## TiSi (Cmmm, no. 65), biaxially strained by +2.25% in the (001) plane
PBEsol results
remark: without LO-TO splitting
highest zone-center phonon: 359 cm-1

## ordered Sn0.375Ge0.375Si0.25 (Pmm2, no. 25), +2% strain along [010], no Poisson relaxation
PBEsol results
energy relative to the unstrained cell: 3.547 meV/atom
uniaxial stress, positive in tension: 2.239 GPa

## Ga3AlN2P2 (P3m1)
PBEsol results
formation energy: -0.39 eV/atom

## GeBi2Sb2Se7 (P3m1)
rev-vdW-DF2 results
volume: 27.0 Å³/atom

## SiPb (I-4m2, no. 119)
PBE results
density of states within about 0.2 eV of the Fermi level: 0.480 states/eV per atom
mean Fermi velocity: 11.68 10⁵ m/s

## KF (Fm-3m), +1.5% uniaxial strain along [111], other dimensions held
PBEsol results
remark: without LO-TO splitting
highest zone-center phonon: 177 cm-1
measured: unstrained KF (Fm-3m): highest zone-centre phonon = 185.8 cm⁻¹

## VTiSi4 (F222, no. 22)
r2SCAN results
lattice constant a: 4.666 Å
lattice constant b: 8.091 Å
lattice constant c: 8.406 Å
density: 4.420 g/cm³
mean distance to the nearest neighbour: 2.485 Å
shortest distance from Si to its first shell of neighbours: 2.474 Å

## YTiZr2 (P3m1), -0.5% biaxial strain in the (0001) plane
PBE results
strain normal to the (0001) plane: 0.390 %

## MoCrO6, 2D sheet
rSCAN results
remark: doubtful
electron affinity: 7.69 eV

## PbCs4CTe (R3m, no. 160)
PBEsol+D3(BJ) results
remark: doubtful: it includes the strain energy of another functional's geometry
formation energy: 0.16 eV/atom

## CaLi4B2O6 (Pnnm, no. 58), biaxially strained by -1.5% in the (100) plane
PET-MAD-S 1.6 (machine-learned potential) results
energy relative to the unstrained cell: 1.757 meV/atom
mean in-plane stress, positive in tension: -1.902 GPa

## α-ThSi2-type SrSi2
PBEsol results
density of states within about 0.2 eV of the Fermi level: 0.273 states/eV per atom
shear modulus (Hill average): 41.29 GPa
Young's modulus (Hill average): 100.5 GPa
energy relative to the P4332 structure: -16.25 meV/atom
Poisson's ratio (Hill average): 0.217
longitudinal speed of sound in a polycrystal: 5.629 km/s

## 2H-CuAlO2 (P63/mmc)
PBE+D3 results
volume: 10.1 Å³/atom
measured: volume = 9.99 Å³/atom (diffraction)

## TiTa2Nb2Ru5 (P4/mmm)
PET-MAD-S 1.6 (machine-learned potential) results
shear modulus (Hill average): 50.91 GPa
Young's modulus (Hill average): 139.6 GPa
elastic constant C11: 238.3 GPa
elastic constant C12: 147.4 GPa
elastic constant C13: 160.5 GPa
elastic constant C33: 209.2 GPa

## RbOH (Cmcm, no. 63), biaxially strained by +2% in the (001) plane
revPBE results
remark: doubtful: it relaxed to a cell whose proportions differ from the given one's by over 8%; without LO-TO splitting
highest zone-center phonon: 3602 cm-1

## CoMnRuSi (F-43m, no. 216)
r2SCAN results
magnetic moment: 1.01 μB/atom
measured: CoMnRuSi (alloy, Fm-3m): saturation moment per atom = 0.98 μB (3 K, vibrating sample magnetometry)

## ScGa2N3 (P3m1)
WC results
remark: doubtful: it includes the strain energy of another functional's geometry
formation energy: -1.14 eV/atom

## HfPbH6 (C2/m, no. 12), constrained to the CaHfH6 lattice
PBEsol results
calculated band gap: 0.00 eV

## PaYBa2O6 (Fm-3m, no. 225)
r2SCAN results
remark: doubtful
hole mass (harmonic mean over directions): 1.021 m_e

## Ga2PdLi (Fm-3m, no. 225), 5 GPa
LDA results
remark: without LO-TO splitting
highest zone-center phonon: 388 cm-1

## ReSTe (F-43m, no. 216)
PBE results
volume: 22.0 Å³/atom
measured: volume = 21.19 Å³/atom (diffraction)

## Ga2AlP3 (P3m1), +2.4% uniaxial strain along [1-100], other dimensions held
PBEsol results
mean distance to the nearest neighbour: 2.373 Å
shortest distance from Ga to its first shell of neighbours: 2.366 Å
longest distance from Ga to its first shell of neighbours: 2.397 Å

## AgYSTe (Pmm2, no. 25)
PBEsol results
volume: 24.4 Å³/atom

## MgMoO4 (Cmcm)
PBEsol results
volume: 13.1 Å³/atom
measured: MgMoO4 (C2/m): volume = 13.23 Å³/atom (293 K, diffraction)